Calculated properties

Al5P3As2 in No. 160 / r²SCAN / lattice parameter a: 3.927 Å / unit cell dimension c: 48.08 Å
Ti3HfO8 in No. 71 / r²SCAN / lattice parameter a: 6.054 Å / unit cell dimension b: 6.560 Å / unit cell dimension c: 6.609 Å / volumetric mass density: 5.694 g/cm³ / ⟨d_NN⟩: 1.965 Å / average distance from Hf to its 6 nearest neighbors: 2.057 Å
Hf4TiN5 in I4/mmm, Nb substituting for Hf (site 2 of 2), 1 in 20 / GGA-PBEsol / lattice parameter a: 3.148 Å / unit cell dimension c: 22.26 Å / average bond length at the dopant site (6 nearest neighbors): 2.243 Å / atomic volume change ΔΩ/Ω_0: -0.299 %
potassium tetrabromoplatinate(II) in No. 123, Se_Br, 25% Se-doped, at a (001) biaxial strain of +2.4% (ordered structure's axes) / GGA-PBE / lattice parameter a: 7.679 Å / unit cell dimension c: 4.148 Å / d_avg (doped site to nearest atom): 2.358 Å / atomic volume change ΔΩ/Ω_0: -5.757 %
Sn2S2SeTe in No. 156, with +1% equibiaxial strain parallel to (0001) in the ordered crystal's frame / PBE+D3(BJ) / lattice parameter a: 3.837 Å / unit cell dimension c: 11.94 Å
β-tin nitride / GGA-PBE / lattice parameter a: 8.941 Å / unit cell dimension c: 3.472 Å
GaAlSb2 in P-4m2, Zn substituting for Ga, 1 in 8 / GGA-PBE / lattice parameter a: 4.395 Å / unit cell dimension c: 6.216 Å / average bond length at the dopant site (4 nearest neighbors): 2.655 Å / atomic volume change ΔΩ/Ω_0: -0.363 %
MoSnSe4 in No. 187 / rev-vdW-DF2 / lattice parameter a: 3.533 Å / unit cell dimension c: 12.72 Å
Mo2C in Pbcn / GGA-PBE / lattice parameter a: 4.746 Å / unit cell dimension b: 6.054 Å / unit cell dimension c: 5.215 Å / volumetric mass density: 9.039 g/cm³ / ⟨d_NN⟩: 2.099 Å / shortest interatomic contact: 2.099 Å [lab value: a = 4.737, b = 6.032, c = 5.202 Å (powder XRD, on the paper's own axes), density 9.18 g/cm³ (orthorhombic, 298 K)]
calcium zirconate in No. 156, Hf_Zr, at a (0001) biaxial strain of +2% (ordered structure's axes), site fraction 1/6 / LDA / lattice parameter a: 3.596 Å / unit cell dimension c: 5.459 Å / atomic volume change ΔΩ/Ω_0: -0.147 %
Sn2AgCo in No. 31 / GGA-PBEsol / lattice parameter a: 3.876 Å / unit cell dimension b: 6.252 Å / unit cell dimension c: 6.076 Å / volumetric mass density: 9.119 g/cm³ / ⟨d_NN⟩: 2.594 Å / shortest interatomic contact: 2.545 Å
OsMg2H6 in No. 225, Sr_Mg, site fraction 1/8 / GGA-PBEsol / lattice parameter a: 6.746 Å / average bond length at the dopant site (12 nearest neighbors): 2.499 Å / atomic volume change ΔΩ/Ω_0: 6.155 %
Mo in Im-3m, Zn substituting for Mo, 1 in 32 / GGA-PBEsol / lattice parameter a: 3.124 Å / average bond length at the dopant site (8 nearest neighbors): 2.741 Å / atomic volume change ΔΩ/Ω_0: -0.336 %
nickel orthotellurate in No. 146, Ga_Ni (site 3 of 3), site fraction 1/12 / GGA-PBEsol / lattice parameter a: 5.087 Å / unit cell dimension c: 13.77 Å / average bond length at the dopant site (6 nearest neighbors): 2.022 Å / atomic volume change ΔΩ/Ω_0: 0.902 %
Ga4Ag4S6TeSe in No. 1, Mg_Ga (site 3 of 4), x_Mg = 12.5% / GGA-PBE / lattice parameter a: 6.844 Å / unit cell dimension b: 6.951 Å / unit cell dimension c: 8.302 Å / average bond length at the dopant site (4 nearest neighbors): 2.479 Å / atomic volume change ΔΩ/Ω_0: 0.587 %
Si7C3Ge4 in No. 44 / GGA-PBEsol / lattice parameter a: 3.523 Å / unit cell dimension b: 3.531 Å / unit cell dimension c: 35.51 Å
TaNbWSe4S2 in Cm / PBE+D3(BJ) / lattice parameter a: 15.85 Å / unit cell dimension b: 3.334 Å / unit cell dimension c: 7.240 Å / volumetric mass density: 7.765 g/cm³ / ⟨d_NN⟩: 2.490 Å / interaxial angle β in the conventional cell: 110.5 °
In2GaAlO6 in P-6m2 / GGA-PBE / lattice parameter a: 3.329 Å / unit cell dimension c: 12.12 Å
AlAg in No. 156, Zn_Al (site 3 of 4), x_Zn = 6.25% / GGA-PBEsol / lattice parameter a: 2.889 Å / unit cell dimension c: 18.06 Å / average bond length at the dopant site (12 nearest neighbors): 2.856 Å / atomic volume change ΔΩ/Ω_0: -0.199 %
2H-aluminum phosphide / r²SCAN / lattice parameter a: 3.866 Å / unit cell dimension c: 6.353 Å / volumetric mass density: 2.340 g/cm³ / ⟨d_NN⟩: 2.370 Å / shortest interatomic contact: 2.370 Å [lab value: AlP (zincblende, F-43m): density 2.401 g/cm³]
HT-clinoenstatite magnesium metasilicate, Au_Mg (site 2 of 2), site fraction 1/8 / r²SCAN / lattice parameter a: 10.18 Å / unit cell dimension b: 8.935 Å / unit cell dimension c: 5.347 Å / average bond length at the dopant site (6 nearest neighbors): 2.304 Å / atomic volume change ΔΩ/Ω_0: 4.364 %
hafnium titanate in No. 26 / r²SCAN / lattice parameter a: 3.861 Å / unit cell dimension b: 9.328 Å / unit cell dimension c: 6.136 Å
tantalum pentoxide in No. 65, Ti_Ta, 1-in-12 doping, with +0.8% equibiaxial strain parallel to (001) / GGA-PBEsol / lattice parameter a: 3.870 Å / unit cell dimension b: 13.11 Å / unit cell dimension c: 3.849 Å / average bond length at the dopant site (6 nearest neighbors): 2.002 Å / atomic volume change ΔΩ/Ω_0: -0.203 %
Al2Ru4NbTi in No. 166, Sn_Al, site fraction 1/8 / r²SCAN / lattice parameter a: 4.335 Å / unit cell dimension c: 21.23 Å / average bond length at the dopant site (8 nearest neighbors): 2.700 Å / atomic volume change ΔΩ/Ω_0: 1.323 %